First-principles data

MACE-MPA-0 (machine-learned potential) run on rock salt ScS (Fm-3m), (001) in-plane biaxial strain of +1% (remark: without LO-TO splitting) finished: highest zone-center phonon = 288 cm-1
PBE run on ScInSe3, sheet (remark: without LO-TO splitting) finished: highest zone-center phonon = 268 cm-1
PBE run on chalcopyrite MgSiN2, under 5 GPa (remark: without LO-TO splitting) finished: highest zone-center phonon = 874 cm-1 [measured: MgSiN2 (wurtzite-derived orthorhombic, Pna21) at ambient pressure: highest zone-centre phonon 1026 cm⁻¹ (powder, Raman)]
PBEsol run on Zr5Al2C3 (R-3m) (remark: without LO-TO splitting) finished: highest zone-center phonon = 602 cm-1
PET-OMAD-S (machine-learned potential) run on perovskite BaSnO3 (remark: without LO-TO splitting) finished: highest zone-center phonon = 607 cm-1 [measured: highest zone-centre phonon 723 cm⁻¹ (cubic perovskite, single crystal, LO3 mode, flux-grown, far-IR spectroscopy)]
PET-OMat-S (machine-learned potential) run on IrWO5 (Amm2) (remark: without LO-TO splitting) finished: highest zone-center phonon = 922 cm-1
PET-OMat-S (machine-learned potential) run on YSc3GaN5 (R3m), using the YSc3InN5 cell parameters (remark: without LO-TO splitting) finished: highest zone-center phonon = 595 cm-1
PBEsol run on YNbO4 (P2/c), (010) in-plane biaxial strain of +1% (remark: without LO-TO splitting) finished: highest zone-center phonon = 786 cm-1 [measured: unstrained YNbO4 (M fergusonite (monoclinic), C2/c): highest zone-centre phonon 832 cm⁻¹ (Raman-active modes only, Raman spectroscopy)]
SevenNet-0 (machine-learned potential) run on TiNbCrN3 (P3m1) (remark: without LO-TO splitting) finished: highest zone-center phonon = 619 cm-1
PBE+D3(BJ) run on VS2 (P-3m1), on the lattice of SnS2 (remark: without LO-TO splitting) finished: highest zone-center phonon = 251 cm-1
r2SCAN run on Ba2GaTaO6 (P4/mmm), (100) in-plane biaxial strain of +2.4% (remark: without LO-TO splitting) finished: highest zone-center phonon = 668 cm-1
REBO (force field) run on MoS2, sheet, uniaxially strained in-plane by +0.8%, normal to a shortest lattice vector (remark: without LO-TO splitting) finished: highest zone-center phonon = 502 cm-1